Simulation summary

CeTeCl (#129)
functional: r2SCAN+rVV10
average volume per atom: 27.6 A^3/atom

BaInSe2Br (#20)
functional: r2SCAN+rVV10
average volume per atom: 33.8 A^3/atom

Ra2AcBiO6 (#12)
functional: r2SCANh
average volume per atom: 18.1 A^3/atom

K2WO4 (#227)
functional: DFT (r2SCAN)
average volume per atom: 17.6 A^3/atom
measured: K2WO4 (C2/m): volume 18.36 Å³/atom (diffraction)

MnThI6 (#146)
functional: r2SCAN+U+rVV10
average volume per atom: 41.2 A^3/atom

CuAu-ordered CuAlS2
functional: r2SCAN+rVV10
average volume per atom: 18.1 A^3/atom
measured: CuAlS2 (I-42d): volume 18.57 Å³/atom (diffraction)

KAuSe2 (#71)
functional: DFT (r2SCAN)
average volume per atom: 28.0 A^3/atom
measured: KAuSe2 (P4/mbm): volume 27.16 Å³/atom (diffraction)

Cs2Zn3S4 (#21)
functional: DFT (r2SCAN)
average volume per atom: 25.6 A^3/atom

LiSr4HgTlF (P4/nmm), no spin
functional: DFT (r2SCAN)
average volume per atom: 32.4 A^3/atom

TiTe3 (#63)
functional: rev-vdW-DF2
average volume per atom: 26.1 A^3/atom

LaEuO3 (#62)
functional: DFT (r2SCAN)
average volume per atom: 16.0 A^3/atom

CrVO4 (#65)
functional: DFT (PBE)
average volume per atom: 9.8 A^3/atom
measured: CrVO4 (Cmcm): volume 11.38 Å³/atom (diffraction)

Lu2IrO5 (#12)
functional: DFT (r2SCAN)
average volume per atom: 12.7 A^3/atom

SrOs2Ge2 (I4/mmm)
functional: DFT (r2SCAN)
average volume per atom: 19.1 A^3/atom

NaMgAs (#216)
functional: r2SCAN+rVV10
average volume per atom: 22.6 A^3/atom
measured: NaMgAs (P4/nmm): volume 23.18 Å³/atom (diffraction)

PaPtGe (F-43m)
functional: DFT (r2SCAN)
average volume per atom: 22.7 A^3/atom